{"formula": "H4 K2 Mg1", "sg": "I4/mmm, No. 139", "case": "Zn atom occupying a Mg lattice site (ZnMg)", "xc": "r2SCAN with HSE06 band edges", "transition level ε(+2/0) measured from the VBM [eV]": 1.52, "transition level ε(+2/0) measured down from the CBM [eV]": 2.99}
{"formula": "face-centered cubic elemental lead (111) surface", "case": "top layer Pb, then Pb", "xc": "r2SCAN meta-GGA", "electron work function [eV]": 3.6, "experiment": "work function 3.8 eV ((111) face, 78 K, constant-current STS of field emission resonances)"}
{"formula": "permingeatite (Cu3SbSe4)", "case": "(110) facet, top layer Se, then 2 Cu", "xc": "r2SCAN meta-GGA", "electron work function [eV]": 5.4}
{"formula": "Ag2 F7 Ga1 Ni1 (110) surface", "sg": "Imma, No. 74", "case": "top layer a half-occupied layer of F, then F and F, from the bulk band edges", "xc": "r2SCAN+U", "ionisation energy [eV]": 7.0}
{"formula": "yttrium oxide fluoride", "case": "B interstitial migration, rhombohedral, 3+ charge state", "xc": "CCSD(T) embedded in RPA+", "remark": "In r2SCAN a form with the displaced host atom further from the guest, or the host further rearranged, lies up to 0.2 eV below the lowest compact form; In r2SCAN the search met a form with two or more host atoms on other elements' sites, 1.2 eV under the path's top; this method missed its lab check", "migration barrier in the (0 0 1) plane [eV]": 1.01}
{"formula": "α-Al2O3", "sg": "R-3c", "case": "Ca on Al's site next to a vacancy of O", "xc": "r2SCAN meta-GGA", "E_b (positive means attraction) for (Ca_Al–v_O)^{+2} formed from Ca_Al^{0} + v_O^{+2} [eV]": 1.66, "E_b (positive means attraction) for (Ca_Al–v_O)^{+1} formed from Ca_Al^{-1} + v_O^{+2} [eV]": 2.29, "E_b (positive means attraction) for (Ca_Al–v_O)^{0} formed from Ca_Al^{-1} + v_O^{+1} [eV]": 1.71, "E_b (positive means attraction) for (Ca_Al–v_O)^{-1} formed from Ca_Al^{-1} + v_O^{0} [eV]": 0.78}
{"formula": "Ge1 P3 Rb5 (001) surface", "sg": "Pnma, No. 62", "case": "top layer Rb, then P, from the bulk band edges", "xc": "HSE06 hybrid DFT", "ionisation energy [eV]": 2.4}
{"formula": "4H-carborundum", "case": "pair made of a Ga atom occupying a Si lattice site and a B atom occupying a Si lattice site (GaSi–BSi)", "xc": "HSE06 hybrid DFT", "remark": "shallow levels aren't counted", "highest thermodynamically stable charge state [e]": 0, "q_min (most negative stable charge) [e]": -2}